C3Ta4Ti2 [P31m] by SevenNet-l3i5 (machine-learned potential) -> E_form -0.66 eV per atom
Al2Nb2Zr [P4/mbm] by HSE06 -> E_form -0.40 eV per atom
CdMg4Se5 [R3m] by PET-MAD-S 1.6 (machine-learned potential) -> E_form -1.33 eV per atom
Br4Cu2KLi [I222] by optB88-vdW -> E_form -1.19 eV per atom
Bi2Ge2Te5 [R3m] by LDA -> E_form -0.13 eV per atom [experiment: Bi2Ge2Te5 (P-3m1): formation enthalpy = -0.2418 eV/atom (powder, 298 K, EMF of concentration cells)]
K2SO3 [P-3m1] by PBEsol -> E_form -1.79 eV per atom [experiment: formation enthalpy = -266.9 kcal/mol (hexagonal)]
CdHg2Te5Zn2 [Imm2] by r2SCAN -> E_form -0.40 eV per atom
Sr2TlGa3P4 [Cm] by PET-MAD-S 1.6 (machine-learned potential) -> E_form -0.71 eV per atom
AlFeGa [Fdd2] by HSE06 -> E_form 0.19 eV per atom
CrW4 [I4/m] by SevenNet-l3i5 (machine-learned potential) -> E_form 0.02 eV per atom
Cl4InK [I-4] by LDA -> E_form -1.55 eV per atom
AlLuO8Ta2 [P2/m] by MACE-MPA-0 (machine-learned potential) -> E_form -3.21 eV per atom
CoTi5 [P4/mmm] by HSE06 -> E_form -0.11 eV per atom
Ca2O6PbTi [Fm-3m] by r2SCAN -> E_form -2.50 eV per atom
FeZn [Pm-3m] by r2SCAN -> E_form 0.13 eV per atom
AsC2SbY4 [P-6m2] by optB88-vdW -> E_form -0.84 eV per atom
Li2O4SbTl [I-42m] by r2SCAN -> E_form -1.56 eV per atom
AlGaInN3 [Cmc21] by LDA -> E_form -0.89 eV per atom
Nb4Rh [R-3m] by MACE-MPA-0 (machine-learned potential) -> E_form -0.20 eV per atom
YGeS [P4/nmm] by rev-vdW-DF2 -> E_form -1.53 eV per atom
Pb3S2Te [P-3m1] by PBEsol -> E_form -0.48 eV per atom
AlGa2N2P [P3m1] by HSE06 -> E_form -0.53 eV per atom
Au2Cu3 [I4/mmm] by OFR2 -> E_form -0.03 eV per atom
Al2IrPt [Fm-3m] by LDA -> E_form -0.88 eV per atom